Calculated properties

r2SCAN+rVV10 predicts that MgIn2SnP4 (I-42m, #121) has an atomic volume of 25.1 Å³/atom.

AMSET (on HSE06's bands) gives IrSbSe (Pmn21) (wavelength: 980, thickness: 1000, diameter: 20, bias: 1, gap: HSE06, bands: hse06) an electron mobility (μ_e) in the PD of 210.3 cm² V⁻¹ s⁻¹ and a hole mobility in the photodiode of 271.4 cm² V⁻¹ s⁻¹.

r2SCAN+D4 predicts that WSeS (P-6m2) (temperature: 300) has a highest directional κ_L at 300 K (r2SCAN+vdW) of 109.7 W/mK, an isotope-pure κ_ph at T = 300 K, averaged over directions (BTE, r2SCAN) of 89.30 W/mK, a τ_4ph⁻¹/τ_tot⁻¹ for heat-carrying modes (r2SCAN-BTE, T = 300 K) of 5.0 %, a phonon mean free path at 50% cumulative lattice thermal conductivity at 300 K (BTE, r2SCAN) of 294.4 nm, a κ_lat along the a axis at 300 K from the phonon Boltzmann equation in r2SCAN of 109.68 W/mK and a lattice thermal cond. κ_latt ∥ b (T = 300 K, r2SCAN, Boltzmann eq.) of 109.68 W/mK.

r2SCAN+rVV10 predicts that Sn(SO4)2 (P-3) has a bulk modulus K of 37 GPa.

r2SCAN+rVV10 predicts that LiBeSb (R3m) has an atomic volume of 16.8 Å³/atom. As measured, LiBeSb (P63mc) has a volume of 16.78 Å³/atom (diffraction).

r2SCAN+rVV10 gives TlAgMn3Te4 (Ima2, #46) a D_calc of 5.86 g/cm³, a decomposition energy (negative if stable) of 17 meV/atom and an E_coh per atom of 3.32 eV atom⁻¹.

rev-vdW-DF2 gives Li2B (Cmcm, #63) an atomic volume of 13.3 Å³/atom.

DD-RSH-CAM with spin-orbit coupling predicts that LiBiGeS4 (P4/nnc) has a calculated band gap of 2.15 eV.

r2SCAN predicts that a (100) slab of MgPtGe (Pnma, #62) has a surface energy σ of 0.96 J/m^2.

r2SCAN+rVV10 gives CaGeSBr (P-3m1, #164) a bulk modulus K of 28 GPa.

r2SCAN predicts that Er2SnS5 (Imm2) has a D_calc of 4.95 g/cm³ and a decomposition energy (negative if stable) of 33 meV/atom.

r2SCAN predicts that Ga6Al4O15 (C2/m, #12) has a heat of formation of -2.56 eV atom⁻¹.

r2SCAN+rVV10 gives Cd2SbI (I-42d, #122) a modulus of rigidity of 8 GPa and a Young's modulus E of 22 GPa.

Boltzmann equation in r2SCAN+U gives Ta2VO6 (P42/mnm, #136) (temperature: 300) a mean fractional phonon linewidth ⟨Γ/ω⟩ at T = 300 K from r²SCAN+U of 2.0 % and a wave-like tunneling fraction of the lattice thermal conductivity at 300 K from the Boltzmann transport equation with r2SCAN+U of 5.29 %.

r2SCAN gives a (310) slab of PaRu3B (Pm-3m, #221) a WF of 4.12 eV.

r2SCAN predicts that K2AuAl3Te6 (Ibam) has a heat of formation of -0.72 eV atom⁻¹.

r2SCAN gives AgGaGeSiAs4 (I-4) (temperature: 300, grain: 50) a c-axis κ_lat at 300 K from first-principles Boltzmann transport (r²SCAN) of 8.17 W/mK and a proportion of κ_lat remaining with grain-boundary scattering in 50 nm grains at 300 K (r²SCAN meta-GGA) of 32 %.

r2SCAN gives Pd2Ga2O7 (C2/m, #12) a calculated smallest valence-to-conduction band separation at the same k-point of 1.85 eV.

r2SCAN predicts that a (210) slab of Ta3Os (Pm-3n, #223) has a WF of 4.30 eV.

r2SCAN predicts that MoSi2 (Pnma) has a heat of formation of -0.46 eV atom⁻¹. When MoSi2 (tetragonal, I4/mmm) is measured, the formation enthalpy is -131.9 kJ/mol.

r2SCAN gives LiVRhIn (F-43m, #216) a D_calc of 7.80 g/cm³ and an E_coh per atom of 3.83 eV atom⁻¹.

r2SCAN+U gives Li2VO3 (C2/c) a heat of formation of -2.46 eV atom⁻¹.

r2SCAN gives Hf4Te3Se5 (Pm, #6) an atomic volume of 29.1 Å³/atom.

HSE06 predicts that ZnBe4Te5 (I-4m2, #119) has a calculated smallest valence-to-conduction band separation at the same k-point of 2.63 eV.